DFT results

titanium tungsten nitride (TiWN) [P4/nmm, no. 129] by r2SCAN => cell volume per atom 12.0 A^3/atom
lithium carbodiimide (Li2CN2) [I4/mmm, no. 139], at 3 GPa by PBEsol => cell volume per atom 11.0 A^3/atom [measured: Li2CN2 (I4/mmm) at ambient pressure: volume 11.78 Å³/atom (diffraction)]
hexagonal close-packed zirconium by PBE => cell volume per atom 23.4 A^3/atom [measured: volume 23.28 Å³/atom (diffraction)]
Li4Br3Cl [Pm-3m] by PBE => cell volume per atom 20.0 A^3/atom
AlB2-type vanadium diboride, at 10 GPa by PET-OMAD-S (machine-learned potential) => cell volume per atom 7.4 A^3/atom [measured: VB2 (P6/mmm) at ambient pressure: volume 7.82 Å³/atom (diffraction)]
antifluorite beryllium carbide by PBEsol => cell volume per atom 6.7 A^3/atom [measured: volume 6.77 Å³/atom (diffraction)]
cubic indium(III) phosphide [F-43m, no. 216], [111] axis strained uniaxially by +1% by PBEsol => cell volume per atom 25.5 A^3/atom [measured: unstrained InP (F-43m): volume 25.41 Å³/atom (diffraction)]
calcium titanium oxide (CaTiO3) [R-3, no. 148] by PBE => cell volume per atom 12.4 A^3/atom [measured: CaTiO3 (Pnma): volume 11.18 Å³/atom (298 K, diffraction)]
RuCu2Al intermetallic [Fm-3m, no. 225] by WC => cell volume per atom 12.7 A^3/atom
antifluorite Rb2Se [Fm-3m], +1.2% biaxial strain in the (001) plane by PBEsol => cell volume per atom 42.5 A^3/atom [measured: unstrained Rb2Se (Fm-3m): volume 42.97 Å³/atom (diffraction)]
CoTi3 intermetallic [P4/mmm, no. 123] by PET-OMat-S (machine-learned potential) => cell volume per atom 15.0 A^3/atom
Li2MgTl intermetallic [Fm-3m, no. 225] by LDA => cell volume per atom 17.6 A^3/atom [measured: volume 19.68 Å³/atom (diffraction)]